iron monoboride (I41/amd, tetragonal); DFT-PBE; atomic volume: 8.0 Å^3/atom; vs experiment: FeB (Pnma): volume 8.23 Å³/atom (300 K, diffraction)
NbRu2Al (P4/mmm, tetragonal), -1.2% uniaxial strain along [100]; MACE-MPA-0 (machine-learned potential); atomic volume: 14.9 Å^3/atom; vs experiment: unstrained NbRu2Al (Fm-3m): volume 14.43 Å³/atom (diffraction)
CsRbSr2I6 (P4/mmm, tetragonal), at 2 GPa; DFT-PBEsol; atomic volume: 45.7 Å^3/atom
Fe2CoNi (Pmmm, orthorhombic); EAM (force field); atomic volume: 11.4 Å^3/atom
Cd3BiNAs2 (P-6m2, hexagonal); DFT (LDA); atomic volume: 25.2 Å^3/atom
TiNb5W2C4 (Pm, monoclinic), +0.8% uniaxial strain along [001]; AM05; atomic volume: 13.2 Å^3/atom
Heusler VMn2Al (Fm-3m, cubic); DFT-PBEsol (remark: doubtful); atomic volume: 11.8 Å^3/atom
yttrium tantalate (P-4m2, tetragonal); RPBE; atomic volume: 12.0 Å^3/atom; vs experiment: YTaO4 (P2/c): volume 12.21 Å³/atom (diffraction)
C49 hafnium digermanide, +1% biaxial strain in the (001) plane; DFT-PBEsol; atomic volume: 17.7 Å^3/atom; vs experiment: unstrained HfGe2 (Cmcm): volume 18.03 Å³/atom (diffraction)
wurtzite beryllium selenide; MACE-MPA-0 (machine-learned potential); atomic volume: 17.9 Å^3/atom
niobium stannide (Pm-3m, cubic); DFT-PBE; atomic volume: 18.9 Å^3/atom; vs experiment: Nb3Sn (Pm-3n): volume 18.42 Å³/atom (diffraction)
Sn6S5Se (P-3m1, trigonal); DFT-r2SCAN; atomic volume: 24.9 Å^3/atom